1. HgCd₅S₄Te₂ in No. 1: DFT-PBEsol volume 27.6 Å³/atom
2. Y₂SiBr₂ in No. 166: r2SCAN+D3(BJ) (remark: without LO-TO splitting) highest zone-center phonon frequency 338 cm-1
3. CsLiO in P4/nmm: DFT-PBEsol mean electron effective mass 0.49 m_e
4. InScF₆ in No. 225: DFT-r2SCAN volume 17.0 Å³/atom
5. ZrSnSe3Te in P3m1: HISS calculated band gap 0.00 eV
6. BaIr2BP in I4mm: HISS calculated band gap 0.00 eV
7. SnTi₃O₈ in No. 215: DFT-r2SCAN (remark: without LO-TO splitting) highest zone-center phonon frequency 785 cm-1
8. lead(II) sulfide (PbS) in No. 11, at 1.5 GPa: DFT (LDA) (remark: without LO-TO splitting) highest zone-center phonon frequency 262 cm-1; vs experiment: PbS (Fm-3m) at ambient pressure: highest zone-centre phonon 65.04 cm⁻¹ (300 K, zone-centre TO phonon)
9. Pd₂CaAsP₃ in No. 44, +2.4% biaxial strain in the (001) plane, other dimensions held: DFT-r2SCAN energy relative to the unstrained cell 15.24 meV/atom, mean in-plane stress, positive in tension 4.809 GPa
10. HfZn3 in P63/mmc: MS2 density of states within about 0.2 eV of the Fermi level 0.410 states/eV per atom
11. TiHf₃Ge₂ in No. 42: PET-OMat-S (machine-learned potential) formation energy -0.60 eV/atom
12. BiAuRbCs in No. 40, on the lattice of CsKAuBi: GW (G0W0@r2SCAN) calculated band gap 1.75 eV